## SrN₆ (P2₁/m, No. 11), using the BaN₆ cell parameters
GGA-PBEsol results
bulk modulus K: 18 GPa
experimental value: unstrained SrN6 (Fddd): bulk modulus 49.1 GPa

## Mg₄S₂I₃Br (Cm, No. 8)
rVV10 results
bulk modulus K: 29 GPa